Simulation summary

AgMg2InS4 [Cm, #8] by r²SCAN → strongest Raman line 332 cm-1, strongest Raman line percent of area 19, strongest Raman line efficiency 670 ×10⁻⁹ per cm per sr, total Raman efficiency 3500 ×10⁻⁹ per cm per sr, mean electronic permittivity 4.96
CdP2 (cadmium diphosphide) [I4122, #98] by r²SCAN → strongest Raman line 398 cm-1, strongest Raman line percent of area 36, strongest Raman line efficiency 1500 ×10⁻⁹ per cm per sr, total Raman efficiency 4100 ×10⁻⁹ per cm per sr, mean electronic permittivity 9.92 [measured: CdP2 (tetragonal): electronic permittivity = 8.1 (single crystal, in the basal plane, 300 K, infrared reflectivity oscillator fit)]
Cu2ZnSiSeS3 [Cm, #8] by r²SCAN → strongest Raman line 339 cm-1, strongest Raman line percent of area 33, strongest Raman line efficiency 1900 ×10⁻⁹ per cm per sr, total Raman efficiency 5600 ×10⁻⁹ per cm per sr, mean electronic permittivity 7.10
RuPSe [P21/c, #14] by r²SCAN → strongest Raman line 238 cm-1, strongest Raman line percent of area 30, strongest Raman line efficiency 22000 ×10⁻⁹ per cm per sr, total Raman efficiency 73000 ×10⁻⁹ per cm per sr, mean electronic permittivity 18.67
monoclinic As2Se3 [P21/c] by r2SCAN+rVV10 and r2SCAN → strongest Raman line 250 cm-1, strongest Raman line percent of area 27, strongest Raman line efficiency 9700 ×10⁻⁹ per cm per sr, total Raman efficiency 36000 ×10⁻⁹ per cm per sr, mean electronic permittivity 9.02 [measured: As2Se3 (phase not stated): electronic permittivity = 8.8 (along c, 300 K)]
BaSrAuAs [F-43m, #216] by r2SCAN+rVV10 and r2SCAN → strongest Raman line 115 cm-1, strongest Raman line percent of area 64, strongest Raman line efficiency 3800 ×10⁻⁹ per cm per sr, total Raman efficiency 6000 ×10⁻⁹ per cm per sr, mean electronic permittivity 16.52
KLiSi2O5 [P21, #4] by r²SCAN → strongest Raman line 557 cm-1, strongest Raman line percent of area 12, strongest Raman line efficiency 8.3 ×10⁻⁹ per cm per sr, total Raman efficiency 71 ×10⁻⁹ per cm per sr, mean electronic permittivity 2.40
Li2ZnSnS4 [Pc] by r²SCAN → strongest Raman line 339 cm-1, strongest Raman line percent of area 15, strongest Raman line efficiency 310 ×10⁻⁹ per cm per sr, total Raman efficiency 2100 ×10⁻⁹ per cm per sr, mean electronic permittivity 4.64
beta-tantalum oxynitride [P21/c, #14] by r²SCAN → strongest Raman line 130 cm-1, strongest Raman line percent of area 18, strongest Raman line efficiency 740 ×10⁻⁹ per cm per sr, total Raman efficiency 4200 ×10⁻⁹ per cm per sr, mean electronic permittivity 7.89
Ca3Ga2N4 [C2/c, #15] by r²SCAN → strongest Raman line 576 cm-1, strongest Raman line percent of area 20, strongest Raman line efficiency 110 ×10⁻⁹ per cm per sr, total Raman efficiency 560 ×10⁻⁹ per cm per sr, mean electronic permittivity 5.68
Mg2ScNbO6 [R3, #146] by r²SCAN → strongest Raman line 241 cm-1, strongest Raman line percent of area 19, strongest Raman line efficiency 150 ×10⁻⁹ per cm per sr, total Raman efficiency 810 ×10⁻⁹ per cm per sr, mean electronic permittivity 4.20
SbB3O6 [C2] by r²SCAN → strongest Raman line 585 cm-1, strongest Raman line percent of area 21, strongest Raman line efficiency 84 ×10⁻⁹ per cm per sr, total Raman efficiency 390 ×10⁻⁹ per cm per sr, mean electronic permittivity 3.25
α-quartz germania [P3121, #152] by r²SCAN → strongest Raman line 440 cm-1, strongest Raman line percent of area 72, strongest Raman line efficiency 280 ×10⁻⁹ per cm per sr, total Raman efficiency 390 ×10⁻⁹ per cm per sr, mean electronic permittivity 2.95 [measured: GeO2 (P42/mnm): electronic permittivity = 4.1 (in the basal plane)]
two-layer pseudowollastonite (calcium metasilicate) by r²SCAN → strongest Raman line 577 cm-1, strongest Raman line percent of area 22, strongest Raman line efficiency 26 ×10⁻⁹ per cm per sr, total Raman efficiency 120 ×10⁻⁹ per cm per sr, mean electronic permittivity 2.72
Ca4Al6O13 (tetracalcium trialuminate) [I-43m, #217] by r²SCAN → strongest Raman line 340 cm-1, strongest Raman line percent of area 29, strongest Raman line efficiency 14 ×10⁻⁹ per cm per sr, total Raman efficiency 47 ×10⁻⁹ per cm per sr, mean electronic permittivity 2.60
MgAl2Te4 [I-42m, #121] by r2SCAN+rVV10 and r2SCAN → strongest Raman line 102 cm-1, strongest Raman line percent of area 56, strongest Raman line efficiency 2700 ×10⁻⁹ per cm per sr, total Raman efficiency 4900 ×10⁻⁹ per cm per sr, mean electronic permittivity 6.39